Computed values

| crystal | symmetry | system | method | remark | result | experimental value |
|---|---|---|---|---|---|---|
| GaSbSeTe₂ | C2/m, monoclinic | - | r2SCAN+D3(BJ) | without LO-TO splitting | highest phonon wavenumber at q = 0 (without LO–TO splitting) 261 cm-1 | - |
| ordered V₂Te₀.₅Se₀.₅ | Imma, orthorhombic | - | HSE06+D3(BJ) | - | D(E) averaged from about 0.4 eV below to about 0.4 eV above EF 0.539 states/eV per atom; ΔH_mix relative to V₂Se (P4/nmm) and V₂Te (P4/nmm) 13.25 meV per atom | - |
| AlSc4Zr | P4/mmm | - | MACE-MPA-0 (machine-learned potential) | - | average volume per atom 22.7 Å³/atom | - |
| Ge₂Mg₃PtSi₃ | P-62m, hexagonal | on the lattice of Mg3PtGa3Ge2 | r2SCAN-L | - | calculated Eg 0.00 eV | - |
| Ni₃Zr₅ | P4/mmm, tetragonal | - | DFT (r2SCAN) | without LO-TO splitting | highest phonon wavenumber at q = 0 (without LO–TO splitting) 203 cm-1 | - |
| CuRhTi | C2/c, monoclinic | +4.5% biaxial strain in the (010) plane | hybrid DFT (HSE06) | without LO-TO splitting | highest phonon wavenumber at q = 0 (without LO–TO splitting) 266 cm-1 | - |
| Cd₄Se₅Sn | I-4, tetragonal | +1% biaxial strain in the (001) plane | DFT (r2SCAN) | - | average volume per atom 30.7 Å³/atom | - |
| CdPSbSr₂ | Cmc2₁, orthorhombic | on the lattice of Sr2CdAsSb | hybrid DFT (HSE06) | - | lowest ω_opt(Γ) (< 0 if imaginary) 51.78 cm-1 | - |
| HInOS | P2₁/m, monoclinic | - | DFT-PBEsol | - | maximum phonon frequency at Γ (simulation cell) 3180 cm-1 | - |
| C₂TiV | R-3m, rhombohedral | - | MACE-MPA-0 (machine-learned potential) | - | lowest ω_opt(Γ) (< 0 if imaginary) 201.0 cm-1 | - |
| HgLi₂SeSnTe₃ | Cm, monoclinic | - | DFT (r2SCAN) | - | polycrystalline transverse sound velocity 1.504 km/s; ΘD (elastic) 159.2 K | - |
| Mo3In | P4/mmm | - | DFT-PBEsol | - | bulk modulus K 185 GPa | - |
| α-diplatinum silicide | - | +1.2% biaxial strain in the (100) plane | PET-OMAD-S (machine-learned potential) | - | average volume per atom 15.3 Å³/atom | unstrained Pt2Si (I4/mmm): volume = 15.49 Å³/atom (diffraction) |
| Au₃Ba₂Ge | Pmm2, orthorhombic | - | DFT (r2SCAN) | without LO-TO splitting | highest phonon wavenumber at q = 0 (without LO–TO splitting) 196 cm-1 | - |
| ordered SnS₀.₈Se₀.₂ | I4/mmm, tetragonal | - | PET-OMAD-S (machine-learned potential) | - | elastic modulus C44 8.58 GPa; Poisson's ratio (Voigt–Reuss–Hill average) 0.323; polycrystalline longitudinal elastic wave velocity vl 3.974 km/s; polycrystalline transverse sound velocity 2.033 km/s; ΘD (elastic) 234.6 K | - |
| Au₄BrClRb₆ | I4/mmm, tetragonal | - | DFT (r2SCAN) | - | one-third of the trace of the high-frequency dielectric tensor 4.277; isotropically averaged refractive index n(λ → ∞) 2.068 | - |
| Mo₄Nb₂W₃ | P-3m1, trigonal | - | SevenNet-0 (machine-learned potential) | - | lowest ω_opt(Γ) (< 0 if imaginary) 69.28 cm-1 | - |
| CNV₄ | C2/m, monoclinic | - | hybrid DFT (HSE06) | doubtful: it includes the strain energy of another functional's geometry | formation energy per atom -0.84 eV/atom | - |
| GaAl5Sb6 | Pmm2 | - | hybrid DFT (HSE06) | - | calculated Eg 1.55 eV | - |
| B₄Mo₃Ti | Pmm2, orthorhombic | - | hybrid DFT (HSE06) | - | bulk modulus K 314 GPa | - |
| C40 chromium disilicide | P6₂22, hexagonal | - | DFT (r2SCAN) | without LO-TO splitting | highest phonon wavenumber at q = 0 (without LO–TO splitting) 491 cm-1 | highest zone-centre phonon = 456 cm⁻¹ (single crystal, 295 K, circularly polarised Raman) |
| Zr2ZnAl | I4/mmm | - | AM05 | - | average volume per atom 18.2 Å³/atom | - |
| Al₂LaPt₂ | P4/mmm, tetragonal | on the lattice of LaPt2Zn2 | MACE-MPA-0 (machine-learned potential) | - | lowest ω_opt(Γ) (< 0 if imaginary) 80.40 cm-1 | - |
| Co₄NbTa₄W₂Zr | Amm2, orthorhombic | - | DFT-PBEsol | - | lowest ω_opt(Γ) (< 0 if imaginary) 86.92 cm-1 | - |
| KLiMgO₂ | C2/m, monoclinic | - | DFT (r2SCAN) | doubtful | hole conductivity effective mass (directional harmonic mean) 2.876 m_0 | - |
| SbTi₃ | Pm-3m, cubic | - | rSCAN | - | formation energy per atom -0.40 eV/atom | - |
| calcium pyrotantalate | Fd-3m, cubic | at 5 GPa | GAM | - | average volume per atom 12.9 Å³/atom | Ca2Ta2O7 (Fd-3m) at ambient pressure: volume = 12.67 Å³/atom (diffraction) |
| NbPt₂Se₄Te₂ | C2/m, monoclinic | - | rVV10 | - | ρ_calc 7.758 g cm⁻³; average nearest-neighbor distance 2.647 angstrom; cell length a 6.771 angstrom; unit cell dimension b 11.36 angstrom; lattice parameter c 5.893 angstrom; angle β between the conventional lattice vectors a and c 95.20 ° | - |
| K4IBrCl2F4 | Amm2 | - | r2SCAN+SOC | - | calculated Eg^dir 2.171 eV | - |
| AlIn₂N₄Y | Cmmm, orthorhombic | - | DFT (r2SCAN) | - | calculated Eg^dir 0.900 eV | - |
| MoZr₇ | P4/mmm, tetragonal | - | hybrid DFT (HSE06) | - | calculated Eg 0.00 eV | - |
| GeInTe₂ | R-3m, rhombohedral | - | DFT (LDA) | - | lowest ω_opt(Γ) (< 0 if imaginary) 64.04 cm-1 | - |